Compound  Symmetry  Method  Remark  ΔE_f [eV atom⁻¹]  lab value
Ra3SrCa2Se3Te3  Cm, #8  r²SCAN  -  -2.08  -
Hf3C2F  P-3m1, #164  r²SCAN  -  -1.38  -
HfGaZn  Imma  optB86b-vdW  -  -0.36  -
Mg2Co3As  R-3m  MS-PBEl  -  -0.25  -
SnTe  P3m1, #156  DFT-LDA  -  -0.16  SnTe (Fm-3m): formation enthalpy -60.67 kJ/mol (298 K, mass spectrometry of the vapour)
CaAl2Te2Se2  Pnc2  GGA-PBEsol  -  -0.96  -
Ca2ZnO3  P-3m1  MACE-MPA-0 (machine-learned potential)  -  -2.51  -
AgSi2P3  Imm2, #44  r²SCAN  -  -0.16  -
Sn3Ge2  Imm2  AM05  -  0.05  -
Sr2AuCu  Fm-3m, #225  GGA-PBEsol  -  -0.29  -
BaAl4Ge2Si  P4/mmm, #123  HSE  doubtful: it includes the strain energy of another functional's geometry  -0.18  -
Sn4AsI2Br3  C2/m  GGA-PBEsol  -  -0.61  -
LiGeP  P3m1, #156  PET-OMat-S+D3(BJ) (machine-learned potential)  -  -0.33  -
ordered Cs0.2K0.4Rb0.4F  C2/m, #12  r2SCAN+SOC  -  -2.88  -
ScNiZn4  P-6m2, #187  GGA-PBEsol  -  -0.31  -
SnS2  Pbcn, #60  r²SCAN  -  -0.34  SnS2 (hexagonal, P-3m1): formation enthalpy -153.6 kJ/mol (298.15 K)